MACE-MPA-0 (machine-learned potential) predicts that TaSiC2 [P63mc] has a lowest Γ-point phonon frequency excluding acoustic modes (imaginary reported as negative) of 52.50 cm^-1.

SevenNet-0 (machine-learned potential) gives Sc₂YLaO₆ [P-3m1] an average volume per atom of 15 Å^3/atom.

MACE-MPA-0 (machine-learned potential) predicts that Cu₂SiP₂ [Pmmm] (at 20 GPa) has an average volume per atom of 13 Å^3/atom.

GGA-PBE predicts that BiTlS₂ [R-3m] ((0001)-plane biaxial strain: +1.5%, cell clamped out of plane) (remark: without LO-TO splitting) has a maximum zone-center phonon frequency (no LO-TO splitting) of 224 cm^-1.

rigid-ion Morse (force field) gives pyrite-type GeO₂ (at 12 GPa) a lowest Γ-point phonon frequency excluding acoustic modes (imaginary reported as negative) of 190.0 cm^-1.

PET-OMat-S (machine-learned potential) predicts that ordered Cd₀.₅Zn₀.₅S₀.₅Se₀.₅ [R3m] (-1% (0001) biaxial strain) has a lowest Γ-point phonon frequency excluding acoustic modes (imaginary reported as negative) of 47.32 cm^-1.

GW (G₀W₀@PBE) predicts that wurtzite GaN [P6₃mc] (-0.75% (0001) biaxial strain) has a calculated energy gap of 3.0 eV. In experiments on unstrained GaN (hexagonal, P63mc), the band gap is 3.4 eV.

GGA-PBEsol gives CaCu5-type Pt₅Sr an average volume per atom of 18 Å^3/atom. As measured, it has a volume of 18.35 Å³/atom (diffraction).

GGA-PBE gives a sheet of MoZrSe₄ (uniaxial ΔL/L0 = +1% along the in-plane direction orthogonal to a shortest lattice vector) (remark: doubtful: the cell may not be fully relaxed) a density of states within about 0.2 eV of the Fermi energy of 0.551 states/eV per atom.

revPBE predicts that GaCo₂Mn [Fm-3m] (with the lattice vectors of MnCo₂Sb) has a density of states within about 0.2 eV of the Fermi energy of 0.807 states/eV per atom, an average vF of 1.898 10⁵ m/s, a spin polarization ratio near the Fermi energy of 33.20 % and a largest local magnetic moment (spin contribution) of 2.939 Bohr magnetons. Experimentally, unstrained GaCo2Mn (L21, Fm-3m) has an ordered moment of 3 μB (for Mn).

PBE0@PBE gives HfSnPb₂O₆ [P4mm] a calculated minimum vertical band gap of 4.563 eV.

GW (G₀W₀@PBEsol) gives HfPbSi2N4O2 [P1] a calculated minimum vertical band gap of 2.471 eV.

PET-OMat-S (machine-learned potential) gives B₂NAs [P3m1] an average volume per atom of 10 Å^3/atom.

rVV10 gives ordered W₀.₅Mo₀.₅STe [P-6m2] a B0 of 50 GPa.

DFT-LDA gives ordered Ge₀.₂₅Si₀.₇₅ [Fmm2] ((100)-plane biaxial strain: +2%, cell clamped out of plane) an E_strain of 10.05 meV atom⁻¹ and an avg. in-plane stress (+ = tension) of 3.650 GPa.

PET-OMat-S (machine-learned potential) gives PbFe₄Si₃ [R3] an average volume per atom of 13 Å^3/atom.